Simulation summary

formula & space group & system & measured & functional & result \\
\hline
TaAg8 & I4/mmm & at 4 GPa & - & r2SCAN meta-GGA & lattice constant a 10.31 Å; lattice constant c 2.870 Å; density 11.36 g/cm³; mean distance to the nearest neighbour 2.812 Å; shortest distance from Ag to its first shell of neighbours 2.796 Å; longest distance from Ag to its first shell of neighbours 2.870 Å \\
NiO & R$\bar{3}$m, no. 166 & - & a = 4.18 Å (NaCl type, rhombohedrally distorted), density 6.79 g/cm³ (trigonal, 296 K, X-ray density) & DFT (PBEsol) & lattice constant a 2.923 Å; lattice constant c 7.087 Å; density 7.096 g/cm³; mean distance to the nearest neighbour 2.060 Å; shortest distance from Ni to its first shell of neighbours 2.060 Å; longest distance from Ni to its first shell of neighbours 2.060 Å \\
Y9Al3SO2 & P-3m1 & +1.5% uniaxial strain along [0001] & - & r2SCAN meta-GGA & lattice constant a 6.830 Å; lattice constant c 8.529 Å; density 4.554 g/cm³; mean distance to the nearest neighbour 2.592 Å; shortest distance from Al to its first shell of neighbours 3.415 Å; longest distance from Al to its first shell of neighbours 3.507 Å \\
Bi$_4$In$_2$Ba$_3$ & C2/m, no. 12 & +1.5% [001] uniaxial strain & - & r2SCAN meta-GGA & lattice constant a 18.01 Å; lattice constant b 4.875 Å; lattice constant c 8.533 Å; density 6.927 g/cm³; mean distance to the nearest neighbour 3.201 Å; shortest distance from In to its first shell of neighbours 2.964 Å \\
SrPtIn & Pnma & - & - & r2SCAN meta-GGA & lattice constant a 7.608 Å; lattice constant b 4.558 Å; lattice constant c 8.481 Å; density 8.978 g/cm³; mean distance to the nearest neighbour 2.945 Å \\
Al$_4$GaN$_5$ & I4/m, no. 87 & - & - & HSE06 hybrid DFT & lattice constant a 6.439 Å; lattice constant c 4.068 Å; density 4.878 g/cm³; mean distance to the nearest neighbour 2.008 Å; shortest distance from Al to its first shell of neighbours 2.001 Å; longest distance from Al to its first shell of neighbours 2.044 Å \\
L12 GaFe$_3$ & - & ↑↑ spin arrangement & GaFe3 (Pm-3m): a = 3.701 Å (diffraction) & DFT (PBEsol) & lattice constant a 3.598 Å; density 8.457 g/cm³; mean distance to the nearest neighbour 2.544 Å \\
CdZnO$_4$ & P2$_1$/c, no. 14 & - & - & DFT (PBEsol) & lattice constant a 5.083 Å; lattice constant b 5.092 Å; lattice constant c 5.095 Å; density 6.090 g/cm³; mean distance to the nearest neighbour 1.721 Å; β of the conventional cell 91.03 ° \\
Al$_5$Rh$_2$Ti & Cm, no. 8 & -1.6% [001] uniaxial strain & - & r2SCAN meta-GGA & lattice constant a 18.42 Å; lattice constant b 2.972 Å; lattice constant c 4.315 Å; density 5.469 g/cm³; mean distance to the nearest neighbour 2.546 Å; shortest distance from Ti to its first shell of neighbours 2.664 Å \\
Ga$_2$Ca$_5$P$_4$ & Cmce, no. 64 & under 6 GPa pressure & - & r2SCAN meta-GGA & lattice constant a 5.468 Å; lattice constant b 12.18 Å; lattice constant c 15.79 Å; density 2.929 g/cm³; mean distance to the nearest neighbour 2.536 Å; shortest distance from P to its first shell of neighbours 2.387 Å \\
AlInPAs & Pmm2, no. 25 & - & - & DFT (PBEsol) & lattice constant a 4.068 Å; lattice constant b 4.094 Å; lattice constant c 5.771 Å; density 4.280 g/cm³; mean distance to the nearest neighbour 2.451 Å; shortest distance from P to its first shell of neighbours 2.400 Å \\
SnGe$_4$Se$_2$Te$_3$ & R3m, no. 160 & - & - & DFT (PBEsol) & lattice constant a 4.119 Å; lattice constant c 51.41 Å; density 6.266 g/cm³; mean distance to the nearest neighbour 2.832 Å \\
CuAg$_2$F$_4$ & Cmce, no. 64 & +0.5% equibiaxial strain in (001) & - & r2SCAN meta-GGA & lattice constant a 9.274 Å; lattice constant b 7.750 Å; lattice constant c 6.016 Å; density 5.458 g/cm³; mean distance to the nearest neighbour 2.033 Å; shortest distance from Ag to its first shell of neighbours 2.393 Å \\
MnAg$_2$MgO$_4$ & P2/m, no. 10 & - & - & HSE06 hybrid DFT & lattice constant a 5.223 Å; lattice constant b 2.969 Å; lattice constant c 6.391 Å; density 6.283 g/cm³; mean distance to the nearest neighbour 1.965 Å; β of the conventional cell 106.8 ° \\
MgZr2Pt9 & P4/mmm & -1% biaxial strain in the (110) plane & - & r2SCAN meta-GGA & lattice constant a 3.999 Å; lattice constant c 11.79 Å; density 17.28 g/cm³; mean distance to the nearest neighbour 2.786 Å; shortest distance from Zr to its first shell of neighbours 2.778 Å; longest distance from Zr to its first shell of neighbours 2.856 Å \\
TaSn$_2$Sc$_3$Ca$_3$O$_{14}$ & P321, no. 150 & under 12 GPa pressure & - & HSE06 hybrid DFT & lattice constant a 8.086 Å; lattice constant c 5.203 Å; density 5.059 g/cm³; mean distance to the nearest neighbour 1.984 Å; shortest distance from O to its first shell of neighbours 1.907 Å; longest distance from O to its first shell of neighbours 2.004 Å \\
ZnSnF6 & R-3 & - & a = 5.216, c = 13.801 Å (diffraction) & DFT (PBEsol) & lattice constant a 5.188 Å; lattice constant c 13.95 Å; density 4.568 g/cm³; mean distance to the nearest neighbour 1.993 Å \\
K2MnGeF6 & R-3 & +1% biaxial strain in the (0001) plane & - & HSE06 hybrid DFT & lattice constant a 6.170 Å; lattice constant c 14.57 Å; density 3.316 g/cm³; mean distance to the nearest neighbour 2.262 Å; shortest distance from F to its first shell of neighbours 2.127 Å; longest distance from F to its first shell of neighbours 2.237 Å \\
Ir$_2$MoMg & P4/mmm, no. 123 & - & - & r2SCAN meta-GGA & lattice constant a 2.863 Å; lattice constant c 7.259 Å; density 14.08 g/cm³; mean distance to the nearest neighbour 2.705 Å \\
Pt$_2$Zr$_2$Se$_7$Te & P3m1, no. 156 & - & - & rev-vdW-DF2 & lattice constant a 3.805 Å; lattice constant c 22.65 Å; density 7.325 g/cm³; mean distance to the nearest neighbour 2.636 Å \\
TiCr2AlC2 & P63/mmc & at 5 GPa & TiCr2AlC2 (P63/mmc) at ambient pressure: density 5.04 g/cm³ (ceramic); TiCr2AlC2 (P63/mmc) at ambient pressure: a = 2.926, c = 17.867 Å (295 K, powder X-ray diffraction) & DFT (PBEsol) & lattice constant a 2.850 Å; lattice constant c 17.57 Å; density 5.452 g/cm³; mean distance to the nearest neighbour 2.082 Å; shortest distance from Al to its first shell of neighbours 2.629 Å; longest distance from Al to its first shell of neighbours 2.850 Å \\
GaAl2PAs2 & Imm2 & - & - & DFT (PBEsol) & lattice constant a 3.961 Å; lattice constant b 11.88 Å; lattice constant c 5.601 Å; density 3.836 g/cm³; mean distance to the nearest neighbour 2.397 Å; shortest distance from As to its first shell of neighbours 2.447 Å \\
TiRh7 & Fm-3m & - & - & r2SCAN meta-GGA & lattice constant a 7.617 Å; density 11.55 g/cm³; mean distance to the nearest neighbour 2.693 Å; shortest distance from Ti to its first shell of neighbours 2.693 Å; longest distance from Ti to its first shell of neighbours 2.693 Å \\
SnPb$_2$SrTe$_3$S & Pm, no. 6 & - & - & HSE06 hybrid DFT & lattice constant a 7.909 Å; lattice constant b 4.487 Å; lattice constant c 7.925 Å; density 6.412 g/cm³; mean distance to the nearest neighbour 3.022 Å; β of the conventional cell 107.5 ° \\